compound; symmetry; system; theory; remark; maximum zone-center phonon frequency (no LO-TO splitting) [cm-1]; experiment
Pb2TiSnO6; P4mm; -; MACE-MPA-0 (machine-learned potential); without LO-TO splitting; 740; -
rhombohedral In₇P₄As₃; R3m; -; GFN1-xTB (tight binding); without LO-TO splitting; 347; -
hexagonal WS₂ (tungsten disulphide); P6₃/mmc; ε_biax = +4.5% in the (0001) plane; PBE+D3(BJ); without LO-TO splitting; 415; WS2 (P63/mmc): highest zone-centre phonon 438 cm⁻¹ (at 300 K, by infrared reflectance, on a pressed pellet)
tetragonal In₃PAs₂; I4̄m2; ε_biax = +1.5% in the (001) plane; PBEsol; without LO-TO splitting; 290; -
orthorhombic IrMoO₅; Amm2; -; MACE-MPA-0 (machine-learned potential); without LO-TO splitting; 736; -
half-Heusler TaFeSb; -; -; PBE; without LO-TO splitting; 266; -
wurtzite InAs; P63mc; +2.25% shear strain between [1-100] and [11-20]; PBEsol; without LO-TO splitting; 213; InAs (P63mc): highest zone-centre phonon 217.2 cm⁻¹ (nanostructure, 78 K, Raman scattering)
NiNbSi2; Pmmm; -; MACE-MPA-0 (machine-learned potential); "doubtful: it relaxed to a cell whose proportions differ from the given one's by over 8%; without LO-TO splitting"; 328; -
orthorhombic ordered W₀.₅Mo₀.₅O₂; Cmmm; -; MACE-MPA-0 (machine-learned potential); "doubtful: it relaxed to a cell whose proportions differ from the given one's by over 8%; without LO-TO splitting"; 703; -
NiTe₂ (nickel ditelluride); -; free-standing 2D crystal; PET-OMat-S (machine-learned potential); without LO-TO splitting; 230; -
MoReS₄; -; free-standing 2D crystal; PBE; without LO-TO splitting; 411; -
tetragonal FePtNi₆; P4/mmm; -; PET-OMat-S (machine-learned potential); without LO-TO splitting; 273; -
monoclinic Ag₄GeCS₆; Cm; -; PBE; without LO-TO splitting; 924; -
L12 Pd₃Au; -; ε_biax = -2% in the (110) plane; EAM (force field); without LO-TO splitting; 204; -
tetragonal Cr₂Tl; I4/mmm; -; LDA; without LO-TO splitting; 339; -
tetragonal La₂S₂Te; I4/mmm; at a pressure of 2 GPa; PBEsol; without LO-TO splitting; 319; -
rhombohedral PbCdSeTe; R3m; -; PBE; without LO-TO splitting; 124; -
SnSi11; P-4m2; +2% biaxial strain in the (001) plane; r²SCAN; without LO-TO splitting; 490; -
tetragonal TaAl; P4/mmm; -; PBEsol; without LO-TO splitting; 305; -
CsKPdF6; F-43m; -; PET-OMAD-S+D3(BJ) (machine-learned potential); without LO-TO splitting; 585; -
vacancy-ordered double perovskite rubidium hexachlorotellurate; Fm3̄m; -; LDA; without LO-TO splitting; 295; highest zone-centre phonon 300 cm⁻¹ (powder, Raman)
Fe3CoPdAu; Amm2; -; EAM (force field); without LO-TO splitting; 238; -
trigonal AuCu₂; P3̄m1; -2% strain applied along the [0001] axis; LDA; without LO-TO splitting; 260; -
YLuCl6; -; sheet, +3% biaxial strain in its plane; PBEsol; without LO-TO splitting; 282; -
LaCuOSe; P4/nmm; on the lattice of LaCuOTe; r²SCAN; without LO-TO splitting; 411; -
AsSbSeTe2; Imm2; -; PET-OMat-S (machine-learned potential); without LO-TO splitting; 174; -
orthorhombic CaCdSbI; Pmm2; at a pressure of 1 GPa; PBE; without LO-TO splitting; 210; -
Lu2TaNbO8; C2; -; SevenNet-l3i5 (machine-learned potential); without LO-TO splitting; 790; -
chalcopyrite lithium indium telluride; -; -; PBE; without LO-TO splitting; 310; -
cubic gallium(III) arsenide; -; -; RPBE; without LO-TO splitting; 244; highest zone-centre phonon 269.1 cm⁻¹ (polycrystal, 295 K, micro-Raman)
trigonal GaAl₂Cl₉; P3̄m1; -; PET-MAD-S 1.6 (machine-learned potential); without LO-TO splitting; 401; -
rhombohedral ordered Si₀.₅Ge₀.₂₅Sn₀.₂₅; R3m; -; r²SCAN; without LO-TO splitting; 439; -